sodium lutetium sulfide(11$\bar{2}$0) [R$\bar{3}$m], 7.7 Å thick
functional: GGA-PBE
E$_{vac}$ − E$_{CBM}$: 2.29 eV

RuCo$_{3}$Nb$_{2}$Ti$_{2}$ [Fmmm]
functional: GGA-PBEsol
mean separation ⟨d⟩ between cobalt and its 8 closest neighbors: 2.619 Å

IrLaGe$_{3}$ [I4mm]
functional: GGA-PBE
N(E) within ~0.4 eV of E$_{F}$: 0.328 states/eV per atom

tungsten diarsenide(100) [C2/m], 4.0 Å thick
functional: GGA-PBEsol
N(E) within ~0.2 eV of E$_{F}$: 0.621 states/eV per atom

Al$_{3}$InN$_{4}$(11$\bar{2}$0) [P3m1], 4.8 Å thick
functional: GGA-PBEsol
ionization potential (IP): 5.28 eV

Si$_{5}$Ge$_{3}$ [P$\bar{4}$3m]
functional: LDA
ω$_{max}$(Γ) of the simulation cell: 476.5 cm^-1
enthalpy of mixing ΔH$_{mix}$ with respect to pure Fd$\bar{3}$m germanium and Fd$\bar{3}$m silicon: 11.98 meV atom⁻¹

ZnCdSe$_{2}$(11$\bar{2}$0) [R3m], 4.2 Å thick
functional: GGA-PBE
surface energy: 0.20 J m⁻²

GaInAs$_{2}$ [P3m1], silicon-for-arsenic substitution (next to 1 Ga and 3 In), 1-in-18 replacement
functional: MACE-MPA-0+D3(BJ) (machine-learned potential)
substitution energy E$_{sub}$: 1.12 eV

thorium oxyselenide [P4/nmm], sulfur-for-selenium substitution, 1-in-8 replacement
functional: r²SCAN+rVV10
substitution energy E$_{sub}$: -0.43 eV

Al3B2P2As3 [R3m], O substituting for P (next to 1 B), 1 in 6
functional: LDA
remark: doubtful
M$_{tot}$ per cell: 0.002 μB
maximum site-projected spin moment: 0.000 μB

NiPdGe$_{2}$ [Pmc2$_{1}$]
functional: BLYP
N(E) within ~0.2 eV of E$_{F}$: 0.256 states/eV per atom

Zr$_{4}$CN(010) [Cmmm], 7.7 Å thick
functional: GGA-PBEsol
electron work function: 3.25 eV

L10 PtNi(110) [P4/mmm], 5.7 Å thick
functional: WC
magnetic moment: 0.56 μ_B/atom

Be$_{2}$AgLiP$_{2}$ [P4mm]
functional: GGA-PBE
theoretical density: 3.890 g cm⁻³
mean nearest-neighbour distance: 2.346 Å
mean separation ⟨d⟩ between lithium and its 9 closest neighbors: 2.817 Å
mean separation ⟨d⟩ between silver and its 9 closest neighbors: 2.864 Å

β-GaAlO3 [C2/m], (100) surface, 17.7 Å film
functional: SevenNet-l3i5 (machine-learned potential)
surface energy: 0.65 J m⁻²

Al$_{3}$Ga$_{2}$InP$_{6}$ [P31m]
functional: PBE0@PBE
computed energy gap: 2.93 eV

WTiCN [P3m1]
functional: PET-MAD-S 1.6 (machine-learned potential)
incompressibility: 266 GPa

TaTiSiGe [Pmn2$_{1}$]
functional: PET-OMat-S (machine-learned potential)
ΔE$_{f}$: -0.33 eV atom⁻¹

BeSiP$_{2}$ [R3m], neutral beryllium vacancy defect, 52-atom supercell
functional: PBE+D3
remark: doubtful: the moment doesn't fit the electron count, so bands are partly filled on this k-mesh
M$_{tot}$ per cell: 0.749 μB
maximum site-projected spin moment: 0.066 μB

AlIn$_{2}$As$_{2}$Sb [P3m1]
functional: PBE+D3(BJ)
ΔE$_{f}$: -0.14 eV atom⁻¹

wurtzite zinc telluride(11$\bar{2}$0) [P6$_{3}$mc], 8.6 Å thick
functional: HSE06@PBE
computed energy gap: 2.97 eV
lab value: ZnTe (P63mc): optical gap 3.13 eV (nanostructure, 1.5 nm, (11-20) face, UV-Vis absorption)

MoHfSi [Pnma]
functional: GGA-PBE
N(E) within ~0.4 eV of E$_{F}$: 0.426 states/eV per atom

cubic barium zirconate
functional: rigid-ion Morse (force field)
incompressibility: 181 GPa

Ga$_{2}$In$_{2}$AsSb$_{3}$ [P1], aluminum-for-gallium substitution (next to 4 Sb), 1-in-8 replacement
functional: SevenNet-l3i5 (machine-learned potential)
substitution energy E$_{sub}$: -0.06 eV

In2Al2P3As [Cm]
functional: GGA-PBE
hole effective mass (harmonic mean over directions): 0.198 m_e
ω$_{max}$(Γ) of the simulation cell: 401.2 cm^-1

AlGaInAs$_{3}$(010) [Imm2], 4.2 Å thick
functional: PBE0@PBE
computed minimum direct band gap: 2.731 eV

PdNiCo$_{4}$Fe$_{6}$ [I4/mmm]
functional: PET-OMat-S (machine-learned potential)
volume: 11.9 A^3/atom

TiAl4 [C2/m], (100) surface, 10.9 Å film
functional: GGA-PBEsol
electron work function: 4.45 eV

TiHfGe$_{2}$(010) [Amm2], 7.6 Å thick
functional: LDA
remark: doubtful: it includes the strain energy of another functional's geometry
surface energy: 1.93 J m⁻²

ScSi$_{2}$TaO$_{8}$ [I$\bar{4}$m2]
functional: r²SCAN
cell parameter a: 6.493 Å
lattice constant c: 5.920 Å

ScHF$_{2}$ [P4/mmm], oxygen-for-fluorine substitution, with 25% oxygen
functional: GGA-PBEsol
remark: doubtful
lattice constant c: 3.747 Å

GaIn$_{5}$Te$_{2}$Se$_{4}$ [Cm], sheet, 1L
functional: PBE+D3(BJ)
ΔE$_{f}$: -0.32 eV atom⁻¹